Simulation summary

formula  symmetry  measured  theory  ΔH_f [eV per atom]
LiFePO4  Pnma  formation enthalpy = -1616 kJ/mol, or -2.393 eV/atom (triphylite, 298 K)  revPBE  -1.8
matlockite-type SrClF  -  -  r2SCAN0  -3.7
CdI2-type VCl2  -  formation enthalpy = -462 kJ/mol  DFT (LDA)  -1.3
ZnSeO3  Pbca  ZnSeO3 (β): formation enthalpy = -652.7 kJ/mol (single crystal, 298.15 K, solution calorimetry)  vdW-DF3-opt2  -1.2
K2Sn2S5  C2/c  -  vdW-DF-cx  -0.8
CrB-type NbB  Cmcm  -  DFT-PBE  -0.8
alpha-B6O  -  -  r2SCAN+rVV10  -0.8
spinel CdCr2S4  Fd-3m  -  BLYP  -0.8
C14 TiMn2  -  formation enthalpy = -87 kJ/mol (give or take 0.023, at 298 K, by drop calorimetry)  DFT-PBEsol  -0.3
MnSO4  Cmcm  formation enthalpy = -1047 kJ/mol (298 K)  vdW-DF-cx  -1.5
Heusler Ru2TiSn  Fm-3m  -  rev-vdW-DF2  -0.6
Ba3InS4Cl  I4/mcm  -  DFT-PBEsol  -1.8